Simulation summary

- Ti2SiGe in Pmmm: GGA-PBE volume 15.4 A^3/atom
- MnZnO2 in P3m1, -1.5% biaxial strain in the (0001) plane: SevenNet-l3i5 (machine-learned potential) volume 13.0 A^3/atom
- InN4Y3 in Cmmm: CHGNet 0.3.0 (machine-learned potential) volume 14.5 A^3/atom
- body-centered tetragonal elemental tin in I4/mmm, -2.4% uniaxial deformation along [100]: AM05 volume 26.0 A^3/atom [experiment: unstrained Sn (I4/mmm): volume 29.51 Å³/atom (diffraction)]